Computed values

HgMg$_3$S$_4$ in P$\bar{4}$3m, cubic by PBEsol+D3(BJ) (remark: without LO-TO splitting) -> highest zone-center phonon 370 cm⁻¹
In$_5$P$_4$Sb in Cm, monoclinic, under uniaxial strain of +1% in the [100] direction by r2SCAN -> energy relative to the unstrained cell 0.836 meV/atom, uniaxial stress, positive in tension 0.976 GPa
GaMg$_7$ in Fm$\bar{3}$m, cubic by PBEsol+D3 -> density of states within about 0.2 eV of the Fermi level 0.421 states/eV per atom
AgAuCl$_6$ in R$\bar{3}$, rhombohedral, -1.5% biaxial strain parallel to (0001) by PBEsol+D3(BJ)-ATM (remark: without LO-TO splitting) -> highest zone-center phonon 316 cm⁻¹
CoCrTa$_2$ in Fm$\bar{3}$m, cubic, same cell size and shape as Ta$_2$CrRu by HSE06 -> lowest optical phonon at the zone centre (negative if imaginary) 144.8 cm⁻¹
Al$_2$Pd in Fm$\bar{3}$m, cubic, +2.4% biaxial strain parallel to (001) by PBEsol -> density of states within about 0.2 eV of the Fermi level 0.389 states/eV per atom, mean Fermi velocity 10.39 10⁵ m/s, energy relative to the unstrained cell 8.924 meV/atom, mean in-plane stress, positive in tension 3.390 GPa
Zn$_2$Ba$_3$Sb$_4$ in C2/m, monoclinic by HSE06 -> bulk modulus 34 GPa
AlIn$_4$P$_4$As in I$\bar{4}$m2, tetragonal by PBEsol (remark: without LO-TO splitting) -> highest zone-center phonon 400 cm⁻¹
InGa3P2Sb2 in P3m1, -1.5% biaxial strain in the (0001) plane by PET-OMat-S (machine-learned potential) -> energy relative to the unstrained cell 4.717 meV/atom, mean in-plane stress, positive in tension -1.914 GPa
HfMgN$_2$ in P3m1, trigonal by HSE06 -> lowest optical phonon at the zone centre (negative if imaginary) 146.2 cm⁻¹
ZrSn2Se6 in C2/m by rev-vdW-DF2 -> formation energy -0.6 eV per atom
Bi$_2$InSc$_3$O$_4$ in Amm2, orthorhombic by r2SCAN -> density 6.818 g/cm³, mean distance to the nearest neighbour 2.319 Å, lattice constant a 5.225 Å, lattice constant b 5.220 Å, lattice constant c 13.07 Å, mean distance from Sc to its 4 nearest neighbours 2.057 Å
PdPt$_3$Y$_2$Si$_2$ in P3m1, trigonal by TPSS -> density of states within about 0.2 eV of the Fermi level 0.435 states/eV per atom
Sr2LaFeO6 in Fm-3m by EV93 (remark: not the ground state) -> electron effective mass 1.14 electron masses
NbHfTa$_2$C$_2$ in P$\bar{1}$, triclinic by HSE06 -> volume 14 Å³ per atom
Rb2MgCdF6 in Fm-3m, +0.75% biaxial strain in the (001) plane by PBEsol -> calculated band gap 5.0 eV
HgCuAgGeS$_4$ in I$\bar{4}$, tetragonal by HSE06 -> calculated smallest direct gap 1.119 eV, hole mass (harmonic mean over directions) 0.363 m_e
GaHgSSe in R3m, rhombohedral by HISS -> density of states within about 0.2 eV of the Fermi level 0.457 states/eV per atom
InCsC$_2$S$_6$ in R$\bar{3}$, rhombohedral by PET-OMat-S (machine-learned potential) -> elastic constant C44 4.13 GPa, Poisson's ratio (Hill average) 0.302, longitudinal speed of sound in a polycrystal 3.269 km/s, transverse speed of sound in a polycrystal 1.741 km/s, elastic Debye temperature 191.9 K
AuLaBaO$_4$ in I4mm, tetragonal, same cell size and shape as BaLaCuO$_4$ by r2SCAN (remark: without LO-TO splitting) -> highest zone-center phonon 825 cm⁻¹
WMoO$_5$ in Amm2, orthorhombic by MACE-MPA-0 (machine-learned potential) -> volume 14 Å³ per atom
Ir$_2$Mn in Cmmm, orthorhombic, under uniaxial strain of +2.4% in the [010] direction by r2SCAN -> volume 14 Å³ per atom
InAlN$_2$ in Pmc2$_1$, orthorhombic by PBEsol on HSE06 bands + SOC -> electron mobility at 300 K (mean over directions) 744.7 cm²/(V s), hole mobility at 300 K (mean over directions) 44.23 cm²/(V s)
MnLuNO in P4/mmm, tetragonal by r2SCAN (remark: not the ground state) -> volume 12 Å³ per atom
Zn$_3$HfCd$_2$ in P4/mmm, tetragonal by PBEsol (remark: without LO-TO splitting) -> highest zone-center phonon 175 cm⁻¹
Hg$_2$MgS$_3$ in Immm, orthorhombic, same cell size and shape as MgCd$_2$S$_3$ by HSE06 -> density of states within about 0.2 eV of the Fermi level 0.112 states/eV per atom
Ga$_2$InAgLa in Imm2, orthorhombic by PBEsol (remark: without LO-TO splitting) -> highest zone-center phonon 224 cm⁻¹
CaTi2Ir2 in I4/mmm, at 5 GPa by PBEsol -> volume 18 Å³ per atom
Ba$_4$Ge$_3$O$_{10}$ in I4/mmm, tetragonal by LDA (remark: doubtful: it includes the strain energy of another functional's geometry) -> formation energy -2.7 eV per atom
copper monoxide in P4$_2$/mmc, tetragonal, under uniaxial strain of -0.8% in the [100] direction by TM -> volume 11 Å³ per atom; vs measured: unstrained CuO (C2/c): volume = 10.13 Å³/atom (diffraction)
Sr3SiO in Imma by r2SCAN+D3(BJ) -> hole mass (harmonic mean over directions) 0.129 m_e
NICl in P$\bar{1}$, triclinic by rVV10 -> highest zone-centre vibration of the computed cell 2292 cm⁻¹